First-principles data

Task: estimate the r2SCAN result for ZnTeO$_4$ [P2/c].
Answer: crystal density 6.38 g/cm^3, formation energy with respect to competing phases -19 meV atom⁻¹ and cohesive energy (E$_{coh}$) 3.77 eV/atom

Task: estimate the HSEsol result for TiC$_2$O$_6$ [P$\bar{3}$].
Answer: calculated minimum direct energy gap 4.19 eV, crystal density 2.72 g/cm^3 and formation energy with respect to competing phases 2 meV atom⁻¹

Task: estimate the r2SCAN result for Cr$_8$Y$_7$O$_{24}$ [Cm].
Answer: K$_0$ 201 GPa

Q: What does r2SCAN give for the (10-12) surface of TiAuAl [P63/mmc]?
A: The work function φ is 4.24 eV.

Q: What does r2SCAN give for Mn$_3$La$_2$O$_9$ [C2/m]?
A: The max. atomic moment is 2.35 μB, the spontaneous magnetization is 0.00 T and the energy change from FM to the most stable non-FM ordering is -74 meV per magnetic atom.

Q: What does r2SCAN give for GaReSi [I4mm]?
A: The crystal density is 11.55 g/cm^3 and the cohesive energy (E$_{coh}$) is 5.29 eV/atom.

Task: estimate the rev-vdW-DF2 result for Sn$_4$Pt$_3$CuTe$_4$ [P1].
Answer: cell volume per atom 23.5 Å³/atom

Task: estimate the r2SCAN result for Pt$_5$Te$_4$ [I4/m].
Answer: crystal density 11.94 g/cm^3, formation energy with respect to competing phases 111 meV atom⁻¹, cohesive energy (E$_{coh}$) 4.39 eV/atom and DOS(E$_F$) 0.40 per eV per atom

Q: What does G0W0 from r²SCAN (with r²SCAN's spin-orbit coupling added) give for IrTaGe [F$\bar{4}$3m]?
A: The minimum vertical band gap from one-shot GW with spin-orbit coupling is 2.22 eV and the calculated E$_g$,dir − E$_g$ (G0W0+SOC) is 0.96 eV.

Task: estimate the r2SCAN result for Ir$_2$VN [R3m].
Answer: crystal density 16.17 g/cm^3, cohesive energy (E$_{coh}$) 6.51 eV/atom and DOS(E$_F$) 0.656 per eV per atom

Task: estimate the r2SCAN result for Sn$_3$Mg$_3$Sc$_2$(11$\bar{2}$2) surface [P6$_3$/mcm].
Answer: work function φ 4.14 eV

Q: What does r²SCAN+rVV10 give for BiIn2SbS6 [Pmn21]?
A: The crystal density is 5.25 g/cm^3, the formation energy with respect to competing phases is 3 meV atom⁻¹ and the cohesive energy (E$_{coh}$) is 3.50 eV/atom.

Q: What does r²SCAN+rVV10 give for CdCu$_2$Rh$_2$Mg$_3$Sb$_4$ [P$\bar{4}$m2]?
A: The calculated energy gap is 0.00 eV.

Q: What does r²SCAN+rVV10 give for BaB$_2$O$_4$ [C2/c]?
A: The formation energy from the elements is -2.91 eV/atom.

Task: estimate the r²SCANh result for Be$_8$Ge$_7$AsP$_{16}$ [P$\bar{4}$].
Answer: formation energy from the elements -0.30 eV/atom

Q: What does PBEsol give for the (110) surface of Ni2CuZn2Si [P4/mmm] (no spin)?
A: The surface energy per unit area is 1.48 J/m2.

Task: estimate the r²SCAN+rVV10 result for Ga$_2$Mg$_2$Se$_5$ [P$\bar{3}$m1].
Answer: crystal density 4.64 g/cm^3, formation energy with respect to competing phases 8 meV atom⁻¹ and cohesive energy (E$_{coh}$) 3.62 eV/atom

Q: What does r2SCAN give for IrOs$_3$Si$_4$ [R3]?
A: The calculated energy gap is 0.00 eV.

Q: What does r²SCAN+rVV10 give for NbSe$_3$ [P2$_1$/m]?
A: The cell volume per atom is 21.8 Å³/atom.
As measured, it has a volume of 21.24 Å³/atom (diffraction).

Q: What does r2SCAN give for Ga$_2$ZrGe(151) surface [Cmcm]?
A: The surface energy per unit area is 1.31 J/m2.

Q: What does r2SCAN give for zircon-type VDyO$_4$?
A: The crystal density is 5.79 g/cm^3 and the formation energy with respect to competing phases is -203 meV atom⁻¹.

Q: What does band alignment (HSE06, as a correction to r²SCAN+rVV10) give for N$_2$H$_8$ThW$_6$S$_{20}$Br$_{14}$($\bar{1}$11) surface [P$\bar{1}$] (remark: about 0.7 eV less on a face of like energy)?
A: The CBM energy above the H⁺/H₂ level at pH 7 (HSE06) is 1.16 eV.

Task: estimate the the study of a defect (r²SCAN+rVV10, against HSE06's band edges) result for a substitutional antimony impurity at the sulfur site in Ga$_4$In$_4$Zn$_5$S$_{17}$ [I$\bar{4}$].
Answer: mid-gap defect formation energy in the most favourable chemical-potential limit 1.54 eV

Task: estimate the r²SCAN+rVV10 result for ReV$_2$LaO$_{10}$ [I4/m].
Answer: cell volume per atom 19.1 Å³/atom